First-principles data

[r2SCAN meta-GGA] Ta2Nb (space group Cmme): lowest optical vibration at Γ = 42 cm⁻¹, highest vibration at Γ, without the longitudinal shift = 162 cm⁻¹
[r2SCAN meta-GGA] BaBi2O4 (space group Cmme): density = 7.79 g/cm³, cohesive energy = 4.35 eV/atom
[HSE06 hybrid DFT] LiTl₂IrCl₆ (space group P3̄m1, no. 164): calculated least direct gap = 3.38 eV
[DD-r2SCANH with spin-orbit coupling] Ti₂NbO₂N₃ (space group Cmc2₁, no. 36): excess of the least direct gap over the band gap by DD-r2SCANH = 0.13 eV
[GGA-PBEsol] ScPt2Ga (space group P63/mmc): resistivity at 300 K = 25.7 μΩ cm
[derived from perturbation theory for the dielectric response (r2SCAN)] PdRuAs2S2 (space group P21): largest principal refractive index = 5.12, mean Born charge of Pd = -1.40 e
[r2SCAN+rVV10] SrTiCl₆ (space group R3̄, no. 148): density = 2.77 g/cm³, energy above competing phases = 55 meV/atom, cohesive energy = 4.07 eV/atom
[r2SCAN+rVV10] Ag₃O (space group P3̄1m, no. 162): volume = 15.0 Å³ per atom [measured: volume 15.16 Å³/atom (diffraction)]
[GGA-PBEsol] RhAs (space group Pnma): rise of pressure for each kelvin at fixed volume and 300 K by PBEsol = 5.46 MPa/K
[r2SCAN+rVV10] RuSeS (space group P213): calculated band gap = 0.61 eV
[HSE06 hybrid DFT] K₃NbO(HF₂)F₅ (space group C2/c, no. 15): calculated least direct gap = 6.31 eV
[r2SCAN meta-GGA] YC₂ (space group Pa3̄, no. 205): volume = 14.9 Å³ per atom [measured: YC2 (I4/mmm): volume 13.95 Å³/atom (diffraction)]